DFT results

formula, space group, case, method, remark, result, expt.
monoclinic RhBi2, -, -, r2SCAN+D3(BJ)-ATM, -, average volume per atom 24.5 Å^3/atom, volume 24.14 Å³/atom (diffraction)
NiSbO2, C2221, "(001) facet, 9.8 Å thick film", DFT (PBEsol), -, net magnetization 0.25 μB/atom, -
MgGa2, P63/mmc, "(0001) surface, 10.2 Å film", optB86b-vdW, -, N(E) within ~0.2 eV of EF 0.374 states/eV per atom, -
CaAuGa, Imm2, "(100) facet, 4.5 Å thick film", DFT (PBEsol), -, surface energy 1.02 J m-2, -
K3ReC4N4O2, P-1, "Ga substituting for C (site 1 of 2), 1 in 8", HSE06 hybrid DFT, -, calculated highest occupied to lowest unoccupied eigenvalue gap 2.351 eV; total magnetization of the cell 1 Bohr magnetons; highest spin moment of any atom 0.649 Bohr magnetons, -
HfSn3S3Se5, P3m1, "Sb-for-S substitution (site 3 of 3), sublattice concentration 1/9", r2SCAN+D3(BJ), doubtful: it includes the strain energy of another functional's geometry, substitution energy E_sub 2.19 eV, -
Nb2Ni2GeSi, Pmc21, "(010) facet, 21.3 Å thick film", HSE12, -, N(E) within ~0.2 eV of EF 0.404 states/eV per atom, -
SrSiS3, Pm-3m, -, MS2, -, N(E) within ~0.4 eV of EF 0.370 states/eV per atom, -
RuZn3, -, "(100)-oriented film, approx. thickness 7 Å, Ag instead of the outermost Zn", HSE06 hybrid DFT, doubtful, work function 4.35 eV, -
Nb12CuPb3, Fm-3, -, PET-MAD-S 1.6 (machine-learned potential), -, Hill shear modulus 49.29 GPa; Young's modulus (Voigt–Reuss–Hill average) 131.5 GPa; ω_max(Γ) of the simulation cell 206.5 1/cm; ΔH_mix relative to Nb3Cu (Pm-3n) and Nb3Pb (Pm-3n) 13.58 meV per atom; Poisson's ratio (Hill) 0.334; polycrystalline longitudinal sound velocity 4.451 km/s, -
Ca2RhPt3Si4, C222, "Hf-for-Ca substitution, sublattice concentration 1/6", mBEEF, -, N(E) within ~0.4 eV of EF 0.373 states/eV per atom, -
Ti2Pt6CuAg3, Cm, -, rVV10, -, N(E) within ~0.4 eV of EF 0.451 states/eV per atom, -
HfFeNiSi2, I-4m2, -, PET-OMat-S (machine-learned potential), -, bulk modulus K 188 GPa, -
HfZr3Sb2As2, P3m1, "neutral O interstitial, 32-site supercell, all Δμ = 0 relative to the elemental phases", r2SCAN+rVV10, -, formation enthalpy -1.94 eV, -
Ta3Nb2N5, P-6m2, -, DFT (PBEsol), -, elastic stiffness constant C33 838.2 GPa; elastic stiffness constant C44 247.0 GPa; Poisson's ratio (Hill) 0.218, -
Y2Pd3AgAl4, C222, "Pt-for-Pd substitution (4-fold site), sublattice concentration 1/9", r2SCAN meta-GGA, -, a 5.924 Å; lattice parameter b 5.937 Å; c lattice constant 10.63 Å; average nearest-neighbor distance at the 4-coordinate dopant site 2.531 Å; volume change per atom -0.077 %, -